Computed values

| Crystal | Space group | System | Method | Remark | Result | measured |
|---|---|---|---|---|---|---|
| Al4 Ni1 Rh1 Ru2 | P4mm | - | r2SCAN+rVV10 | - | formation energy -0.83 eV atom⁻¹ | - |
| Rh3 Sb1 Zn2 | P-3m1 | -0.8% uniaxial strain parallel to [11-20] | GGA-PBEsol | - | electronic density of states near the Fermi level (within about 0.2 eV) 0.456 states/eV per atom | - |
| Ga2Al2N3Sb | R3m | - | PET-MAD-S 1.6 (machine-learned potential) | without LO-TO splitting | ω_max(Γ) 763 cm⁻¹ | - |
| Ti4CN3 | Cmmm | +1.6% uniaxial strain along [010] | HSE06 hybrid DFT | - | calculated electronic band gap 0.00 eV | - |
| Hf1 O6 Sr1 Te1 | P312 | - | N12 | doubtful | direction-averaged hole mass m_h (harmonic mean) 5.231 m_e | - |
| N4 Nb1 Ti1 V2 | P4/mmm | (110) plane strained biaxially by -1% | GGA-PBEsol | - | electronic density of states near the Fermi level (within about 0.2 eV) 0.685 states/eV per atom; energy relative to the unstrained structure 4.421 meV per atom; mean in-plane stress (negative in compression) -7.932 GPa | - |
| Mo3RuCN | Imm2 | +1% uniaxial strain along [100] | MACE-MPA-0 (machine-learned potential) | - | volume 12.1 Å³/atom | - |
| Al2 Ni5 U1 | I4/mmm | - | MACE-MPA-0 (machine-learned potential) | - | minimum optical phonon frequency ω_min at the Γ point (imaginary modes negative) 89.34 cm⁻¹ | - |
| Co1 Ni5 | P4/mmm | +1.5% biaxial (001) strain at constant perpendicular cell length | AM05 | - | electronic density of states near the Fermi level (within about 0.2 eV) 1.464 states/eV per atom; spin polarisation near the Fermi level -76.73 %; largest local magnetic moment (spin contribution) 1.653 μ_B | - |
| Cr1 Cu1 O2 | P63/mmc | uudd state | r2SCAN meta-GGA | - | net magnetic moment μ 0.00 Bohr magnetons per atom | - |
| Al1 B1 Ba1 F2 O3 | P63/m | - | HSE06 hybrid DFT | - | calculated direct gap E_g,dir 8.447 eV | Al1 B1 Ba1 F2 O3 (P-62c): optical gap = 7.52 eV (UV absorption edge) |
| Bi1 O2 Y2 | I4/mmm | +2.4% uniaxial strain parallel to [100] | DFT-LDA | - | volume 19.1 Å³/atom | - |
| CrNi3 | Pmmm | - | GGA-PBEsol | - | a-axis lattice constant 2.444 Å; b-axis lattice constant 3.514 Å; unit-cell parameter c 4.876 Å; crystallographic density D_x 9.044 g/cm3; ⟨d_NN⟩ 2.428 Å | - |
| SnGe3O8 | C2/m | - | r2SCAN meta-GGA | - | shortest Ge–neighbor distance in the first coordination shell 1.876 Å; first-shell Ge bond distance (max.) 1.951 Å | - |
| As2 Mg6 Mn1 | P-62m | +1.5% strain along the [0001] axis, no transverse cell relaxation | GGA-PBEsol | - | ⟨d_NN⟩ 2.771 Å; shortest As–neighbor distance in the first coordination shell 2.710 Å; first-shell As bond distance (max.) 2.974 Å | - |
| In6 N1 Sb5 | Pmmm | - | r2SCAN meta-GGA | - | volume 25.4 Å³/atom | - |
| Bi2 Mg1 Sn1 | I-42d | under an applied pressure of 6 GPa | r2SCAN meta-GGA | - | calculated direct gap E_g,dir 0.145 eV | - |
| eta-AuSn4 | Ccce | under +2.25% shear between [100] and [010] | GGA-PBEsol | - | electronic density of states near the Fermi level (within about 0.2 eV) 0.438 states/eV per atom; shear stress component 0.013 GPa | - |
| Ga1 In2 P1 Sb2 | I-4m2 | - | DFT-LDA | doubtful: it includes the strain energy of another functional's geometry | formation energy -0.11 eV atom⁻¹ | - |
| O3 Sr1 Ta1 | Pm-3m | fixed SrVO3 cell | WC | - | electronic density of states near the Fermi level (within about 0.2 eV) 0.185 states/eV per atom | - |
| In1 Ni6 Sb1 | P4/mmm | - | GGA-PBEsol | - | volume 12.4 Å³/atom | - |
| Ge1 S1 U1 | I4/mmm | - | MACE-MPA-0 (machine-learned potential) | - | Voigt–Reuss–Hill shear modulus 65.01 GPa; Young's modulus (Voigt–Reuss–Hill average) 156.5 GPa; C11 175.1 GPa; C12 81.70 GPa; C13 36.90 GPa; C33 145.5 GPa | - |
| MnFeCo3Pt3 | P4mm | - | MACE-MPA-0 (machine-learned potential) | without LO-TO splitting | ω_max(Γ) 238 cm⁻¹ | - |
| HfCrIr6 | P4/mmm | - | r2SCAN-L | - | volume 14.8 Å³/atom | - |